Simulation summary

With optB86b-vdW, we obtain for Pb (Fm-3m) a Fermi velocity averaged over the Fermi surface of 13.86 10⁵ m/s, a direction-averaged ωp of 9.235 eV and a product of resistivity and electron mean free path, averaged over directions of 8.218 10⁻¹⁶ Ω m². Measurements on it find a plasma energy of 7.36 eV (from a Drude fit to permittivity).

With DFT-PBE, we obtain for As3 Ga2 Li3 V1 (C2/c) a maximum spin magnetic moment on a single atom of 2.240 Bohr magnetons.

Calculations on Al4 Ga1 P5 (Imm2) with PBE0@PBE yield a calculated Eg^dir of 2.934 eV.

Calculations on Ge1 Si3 Sn2 (Imm2) ([010] axis strained uniaxially by -1.5%) with PW91+SOC yield a DOS near EF (about ±0.2 eV) of 0.060 states/eV per atom.

With DFT-PBE, we obtain for Al1 N3 Sc2 (P-3m1) a calculated Eg^dir of 1.850 eV.

Calculations on Zr3N (R-3c) with DFT-PBEsol yield a cell length a of 5.611 angstrom, a lattice parameter c of 15.55 angstrom, a density of 6.760 g/cc, an average nearest-neighbor distance ⟨dNN⟩ of 2.244 angstrom, a shortest N nearest-neighbour distance of 2.244 angstrom and a maximum distance from N to its first-shell neighbors of 2.244 angstrom.

With DFT-PBEsol, we obtain for Ga2 S1 Te1 (P4/mmm) a density of 5.854 g/cc, an average nearest-neighbor distance ⟨dNN⟩ of 2.764 angstrom, a cell length a of 3.917 angstrom, a lattice parameter c of 5.528 angstrom and a mean bond length between the Ga site and its 6 nearest neighbours of 2.768 angstrom.

With PBEsol+SOC, we obtain for Pt (Fm-3m) a DOS near EF (about ±0.2 eV) of 1.586 states/eV per atom and a Fermi velocity averaged over the Fermi surface of 4.049 10⁵ m/s.